{"formula": "RbKCu2O4", "sg": "Amm2", "case": "(010) surface, 7.0 Å film", "xc": "PW91", "remark": "doubtful: the gap is so narrow that the bands may be crossed or inverted", "calculated band gap [eV]": 0.06}
{"formula": "Hf₃Ge₂", "sg": "P4/mbm", "case": "point defect Zr_Hf (4-fold site), 1 of 18 replaced", "xc": "DFT-PBE", "substitution energy [eV]": -0.16}
{"formula": "Ga₄Al₄P₃As₅", "sg": "Pm", "case": "point defect Cd_Ga (site 4 of 4), 1 of 8 replaced", "xc": "SevenNet-0 (machine-learned potential)", "substitution energy [eV]": 0.79}
{"formula": "BaSnS2", "sg": "P21/c", "case": "(010) surface, 12.5 Å film", "xc": "DFT (r2SCAN)", "ionization potential [eV]": 4.03}
{"formula": "K4BePAs", "sg": "R3m", "xc": "PET-MAD-S 1.6 (machine-learned potential)", "bulk modulus [GPa]": 19}
{"formula": "Li2CdSnS4", "sg": "Pmn21", "case": "As substituting for S (site 2 of 3), 1 in 16", "xc": "PBEsol+D3", "net spin moment of the cell [μB]": 1, "largest spin moment on one atom [μB]": 0.686}
{"formula": "Mg₂SnSiN₄", "sg": "I4̄", "case": "(1 0 0) face, d_slab = 4.7 Å", "xc": "HSE06@PBE", "calculated smallest direct gap [eV]": 1.738}
{"formula": "Li₃Ag₂", "sg": "P4/mmm", "xc": "DFT-PBEsol", "calculated band gap [eV]": 0.00}
{"formula": "HfTaNbC3", "sg": "Imm2", "case": "(010) surface, 9.0 Å film", "xc": "DFT-PBEsol", "surface energy [J/m²]": 1.75}
{"formula": "WSeTe", "sg": "P-3m1", "case": "sheet, 1 layer", "xc": "HSE06@PBE", "remark": "doubtful", "ionization potential [eV]": 5.44}
{"formula": "FeCoPd", "sg": "I4mm", "xc": "PET-OMat-S (machine-learned potential)", "remark": "doubtful: it relaxed to a cell whose proportions differ from the given one's by over 8%", "elastic constant C44 [GPa]": 89.56, "Poisson's ratio (Hill average)": 0.357, "longitudinal speed of sound in a polycrystal [km/s]": 5.059, "transverse speed of sound in a polycrystal [km/s]": 2.388, "elastic Debye temperature [K]": 340.4}
{"formula": "PbSiGe₂", "sg": "R3m", "xc": "DFT-PBE", "energy of formation [eV per atom]": 0.24}
{"formula": "PbSnO₂", "sg": "P4/nmm", "case": "two-dimensional crystal, layer count 4", "xc": "SCAN", "electron affinity [eV]": 4.07}
{"formula": "GeSi₃C₃Sn", "sg": "P3m1", "case": "point defect Sb_Ge, 1 of 4 replaced", "xc": "DFT (LDA)", "density of states within about 0.4 eV of the Fermi level [states/eV per atom]": 0.200}
{"formula": "Mo₂CoS₄", "sg": "C2/m", "case": "(0 0 1) face, d_slab = 5.4 Å", "xc": "DFT-PBE", "density of states within about 0.2 eV of the Fermi level [states/eV per atom]": 0.947}
{"formula": "sodium manganese(III) oxide", "sg": "P2/c", "case": "point defect Zn_Mn, 1 of 8 replaced", "xc": "DFT-PBE", "substitution energy [eV]": 1.55}
{"formula": "GaAlSbAs", "sg": "R3m", "case": "(11-20) surface, 4.2 Å film", "xc": "DFT-PBEsol", "surface energy [J/m²]": 0.53}
{"formula": "CrSi2-type tantalum digermanide", "case": "(0001) face, d_slab = 6.7 Å", "xc": "BLYP", "work function [eV]": 3.95}
{"formula": "CuPt-type Ga₂AsSb", "case": "(112̄0) face, d_slab = 8.5 Å", "xc": "PBE+D3(BJ)", "remark": "doubtful: it includes the strain energy of another functional's geometry", "surface energy [J/m²]": 0.66}
{"formula": "ScCu2InO4", "sg": "P-3m1", "case": "(11-20) surface, 4.8 Å film", "xc": "DFT (LDA)", "mean distance to the nearest neighbour [Å]": 1.855, "distance between the film's outermost nuclei [Å]": 3.218, "shortest distance between two atoms [Å]": 1.784}
{"formula": "WGeSi", "sg": "I4mm", "case": "(1 0 0) face, d_slab = 8.1 Å", "xc": "DFT-PBE", "remark": "doubtful: it includes the strain energy of another functional's geometry", "surface energy [J/m²]": 2.23}
{"formula": "Ga₃Te₂Se", "case": "two-dimensional crystal", "xc": "PET-OMat-S (machine-learned potential)", "energy of formation [eV per atom]": -0.43}
{"formula": "lonsdaleite germanium", "case": "(112̄0) face, 12.0 Å film with H-terminated surfaces", "xc": "DFT-PBE", "ionization potential [eV]": 4.36}
{"formula": "rock-salt yttrium mononitride", "sg": "Fm3̄m", "case": "(0 0 1) face, d_slab = 7.3 Å", "xc": "HSE06@PBE", "calculated smallest direct gap [eV]": 1.488, "observed": "bulk YN (Fm-3m): smallest direct gap 1.45 eV (powder, optical absorption edge)"}